Cd3 S1 Sn1 Te3 (P3m1), -0.8% (11-20) biaxial strain
functional: MS0
volume: 33 Å³/atom

C2 N3 Ti5 (Immm), -3% (001) biaxial strain
functional: GGA-PBEsol
volume: 9 Å³/atom

AlB6As7 (R3)
functional: HSE
volume: 15 Å³/atom

BaCu2Sb2 (barium copper antimonide) (P4/nmm)
functional: r²SCAN
volume: 24 Å³/atom

Ga1 In5 P4 Sb2 (Cm), +1.6% (001) biaxial strain
functional: PET-OMat-S (machine-learned potential)
volume: 29 Å³/atom

C4 Mo1 Si3 (Pmm2), ordered, space group Pmm2
functional: r²SCAN
volume: 11 Å³/atom

Mg-Pt compound MgPt2 (Fd-3m)
functional: SCAN+rVV10
volume: 16 Å³/atom

Br4 Cl2 Ru1 Tl2 (C2/m), -1.5% (010) biaxial strain
functional: SevenNet-l3i5 (machine-learned potential)
volume: 30 Å³/atom

Ba2CoUO6 (barium cobalt uranium oxide) (Fm-3m)
functional: GGA-PBEsol
volume: 14 Å³/atom

LuFeGe2 (Cmcm), -1.5% biaxial strain in the (001) plane
functional: r²SCAN
volume: 17 Å³/atom

Pb1 Se1 Sn1 Te1 (P2/m)
functional: GGA-PBEsol
volume: 30 Å³/atom

Ag-Cu compound AgCu8 (I4/mmm)
functional: MACE-MPA-0 (machine-learned potential)
volume: 13 Å³/atom

VPd2 (Immm), +2% biaxial strain in the (010) plane
functional: GGA-PBEsol
volume: 14 Å³/atom
expt.: unstrained VPd2 (Immm): volume = 14.18 Å³/atom (diffraction)

Nb2MoReSe8 (niobium molybdenum rhenium selenide) (P3m1), -2% (0001) biaxial strain
functional: SCAN+rVV10
volume: 21 Å³/atom

SrSe2 (C2/c)
functional: r²SCAN
volume: 29 Å³/atom

InLiO2 (indium lithium oxide) (P63/mmc)
functional: MACE-MPA-0 (machine-learned potential)
volume: 14 Å³/atom